{"formula": "Ga2PBr", "sg": "R3m", "xc": "PBEsol+D3", "orientationally averaged effective hole mass (harmonic average) [m_e]": 0.483}
{"formula": "cubic SrZrO3", "sg": "Pm-3m", "case": "at 2.5 GPa", "xc": "LDA", "remark": "doubtful", "orientationally averaged effective hole mass (harmonic average) [m_e]": 1.189}
{"formula": "ordered MgS0.5Se0.5", "sg": "Cm", "xc": "LDA", "orientationally averaged effective hole mass (harmonic average) [m_e]": 0.602}
{"formula": "AlNbO4", "sg": "P-4m2", "xc": "WC", "remark": "doubtful", "orientationally averaged effective hole mass (harmonic average) [m_e]": 1.020}
{"formula": "Sr3HfZr2O9", "sg": "P4/mmm", "xc": "revTPSS", "remark": "doubtful", "orientationally averaged effective hole mass (harmonic average) [m_e]": 1.224}
{"formula": "ordered AlP0.25As0.5Sb0.25", "sg": "R3m", "xc": "PBEsol", "orientationally averaged effective hole mass (harmonic average) [m_e]": 0.261, "Hill-averaged shear modulus G_H [GPa]": 37.04, "E_VRH [GPa]": 94.24, "C11 [GPa]": 124.7, "C12 [GPa]": 43.33}
{"formula": "Cd2V2O7", "sg": "Fd-3m", "xc": "PBEsol", "remark": "doubtful", "orientationally averaged effective hole mass (harmonic average) [m_e]": 0.890}
{"formula": "defect chalcopyrite CdGa2S4", "sg": "I-4", "xc": "WC", "orientationally averaged effective hole mass (harmonic average) [m_e]": 0.444, "lab value": "hole mass = 0.59 m_e (single crystal, 10 K, analysis of measured exciton spectra)"}